C₆H₈N₂O₂ in #14, at 3 GPa | PET-OMat-S+D3(BJ) (machine-learned potential) | volume: 7 Å³/atom; vs measured: C6H8N2O2 (P21/c) at ambient pressure: volume 9.13 Å³/atom (100 K, diffraction)
Ru₃CuPtNi₇ in #47, on the lattice of Fe3CuPtNi7 | AM05 | theoretical band gap: 0.0 eV
La3Pb4 in Immm | r2SCAN | density: 8.636 g/cm³ | mean distance to the nearest neighbour: 3.233 Å | lattice constant a: 4.525 Å | lattice constant b: 4.814 Å | lattice constant c: 21.99 Å | mean distance from the Pb site to its first shell of neighbours: 3.126 Å
VNi₃Se₄ in #111, +1% biaxial strain in the (001) plane | HSEsol | volume: 18 Å³/atom
Nb₅W₄Co in #123, -1.5% biaxial strain in the (100) plane | r2SCAN+SOC (remark: not the ground state; doubtful) | theoretical band gap: 0.0 eV
Zr₄NiGa in #124, at 3 GPa | rev-vdW-DF2 | density of states within about 0.4 eV of the Fermi level: 1.226 states/eV per atom
LaAs in Pm-3m | LDA | density of states within about 0.2 eV of the Fermi level: 0.535 states/eV per atom | mean Fermi velocity: 3.370 10⁵ m/s
LaGaB2O6 in R-3 | r2SCAN | elastic constant C33: 177.9 GPa | elastic constant C44: 49.08 GPa | Poisson's ratio (Hill average): 0.343 | longitudinal speed of sound in a polycrystal: 6.936 km/s | transverse speed of sound in a polycrystal: 3.389 km/s | elastic Debye temperature: 509.5 K
PdPbCl₆ in #166 | BEEF-vdW (remark: doubtful: it relaxed to a cell whose proportions differ from the given one's by over 8%) | formation energy: -0.8 eV/atom
OsIn₃ in #136 | HSE06 | formation energy: -0.1 eV/atom
Mg₄SSe₂Te in #25, at 2 GPa | LDA | volume: 26 Å³/atom
Hf₄ZnC₃ in #194 | PBEsol | density of states within about 0.4 eV of the Fermi level: 0.347 states/eV per atom
Ti4SnSiC2 in P-6m2, +1% uniaxial strain along [11-20] | MACE-MPA-0 (machine-learned potential) | energy relative to the unstrained cell: 1.002 meV/atom | uniaxial stress, positive in tension: 2.283 GPa
Cs₂CaZn₂S₄ in #12, -1% uniaxial strain along [010] | r2SCAN | energy relative to the unstrained cell: 0.520 meV/atom | uniaxial stress, positive in tension: -0.629 GPa
RhAl in #198 | PBEsol | volume: 14 Å³/atom
Ba₂CuInO₃S in #129, +4.5% shear strain between [110] and [001] | PBEsol | onset of strong absorption (10 per μm): 2.536 eV | reflectance at 589 nm: 21.38 % | refractive index at 589 nm: 2.699 | extinction coefficient at 589 nm: 0.219 | refractive index at 193 nm: 2.542 | extinction coefficient at 193 nm: 1.675
TiIr in Pm-3m, at 12 GPa | r2SCAN+rVV10 | reflectance at 589 nm: 41.30 % | refractive index at 589 nm: 3.448 | extinction coefficient at 589 nm: 1.927 | refractive index at 193 nm: 1.109 | extinction coefficient at 193 nm: 2.954
KMgBiI₆ in #149, at 3 GPa | PBEsol+D3(BJ) | volume: 35 Å³/atom
CBr4N2S3 in Pna21 | rVV10 (remark: doubtful) | mean electron effective mass: 5.68 m_e
tetragonal tungsten bronze K₂LaNb₅O₁₅ in #127, -2.4% biaxial strain in the (001) plane | BEEF-vdW | energy relative to the unstrained cell: 17.69 meV/atom | mean in-plane stress, positive in tension: -8.489 GPa
Li₁₀Zn₄O₉ in #137 | PET-OMat-S (machine-learned potential) | volume: 10 Å³/atom
Ta₂ZrS₂Se₄ in #156 | r2SCAN+D3(BJ) | formation energy: -1.2 eV/atom
RuPd₅ in #12, +1.6% uniaxial strain along [100] | PBEsol | density of states within about 0.2 eV of the Fermi level: 1.621 states/eV per atom | energy relative to the unstrained cell: 2.559 meV/atom | uniaxial stress, positive in tension: 3.541 GPa
GdOH in #166 | r2SCAN | mean electron effective mass: 0.71 m_e
PuRu3B2 in P6/mmm | r2SCAN (remark: doubtful) | bulk modulus: 232 GPa
TiW2Mo4Al in R3m, +1% uniaxial strain along [0001] | PBEsol | density of states within about 0.4 eV of the Fermi level: 0.832 states/eV per atom | energy relative to the unstrained cell: 1.156 meV/atom | uniaxial stress, positive in tension: 2.601 GPa
C5H4Cl2OS2 in C2/c | SevenNet-0+D3(BJ) (machine-learned potential) | volume: 14 Å³/atom
PtFe₁₅ in #221, -1% uniaxial strain along [001] | MACE-MPA-0 (machine-learned potential) | volume: 12 Å³/atom
kyanite (Al₂SiO₅), -1.6% uniaxial strain along [100] | r2SCAN | longest distance from O to its first shell of neighbours: 1.980 Å | mean transverse strain: 0.297 %
Co₂Ag₃Ni₃ in #38 | HSE06 | density of states within about 0.2 eV of the Fermi level: 0.253 states/eV per atom | spin polarisation near the Fermi level: -17.73 % | largest spin moment on one atom: 2.175 μB
LuIn₂ in #191 | r2SCAN | density of states within about 0.2 eV of the Fermi level: 0.371 states/eV per atom | mean Fermi velocity: 6.657 10⁵ m/s
HfGa₂F₈ in #12 | MGGAC | hole mass (harmonic mean over directions): 1.864 m_e